Computed values

When ordered Hg0.25Zn0.75S0.75Se0.25 (P3m1) is calculated with DFT-r2SCAN, the bulk modulus K is 68 GPa.

We ran DFT-r2SCAN on RuCo2Si6 (P-3m1) (under biaxial strain of +2% in the (11-20) plane) and found that its theoretical E_g is 0.0 eV.

We ran MACE-MPA-0 (machine-learned potential) on ilmenite LiNbO3 and found that its atomic volume is 12 A^3/atom. In the lab, it shows a volume of 11.26 Å³/atom (diffraction).

When Zr2WVO8 (Cmmm) (-0.5% biaxial strain in the (001) plane) is calculated with DFT-r2SCAN, the a-axis length is 6.687 Å, the length of lattice vector b is 6.763 Å, the lattice parameter c is 6.350 Å, the calculated density is 6.306 g cm⁻³, the nearest-neighbor distance averaged over all atoms is 1.973 Å and the d_min(V–first shell) is 2.023 Å.

When AlBNP (P3m1) is calculated with PET-OMat-S (machine-learned potential) (remark: without LO-TO splitting), the maximum zone-center phonon frequency (no LO-TO splitting) is 841 1/cm.

We ran PBE+D3(BJ) on ordered In0.25Ga0.75Se (P3m1) and found that its conduction-band effective mass is 0.09 m_e.

When TaNbC2 (P-6m2) is calculated with MACE-MPA-0 (machine-learned potential), the shear modulus (VRH average) is 77.40 GPa, the isotropic Young's modulus in the Voigt–Reuss–Hill (VRH) scheme is 212.9 GPa, the ν_H is 0.375, the isotropic aggregate V_P is 6.400 km s⁻¹, the aggregate shear-wave velocity V_S is 2.859 km s⁻¹ and the Debye temperature (elastic) is 407.8 K.

When SiGa (I-4m2) (using the SiSn cell parameters) is calculated with DFT-PBE, the density of states within about 0.2 eV of the Fermi energy is 0.581 states/eV per atom and the mean Fermi speed is 9.197 10⁵ m/s.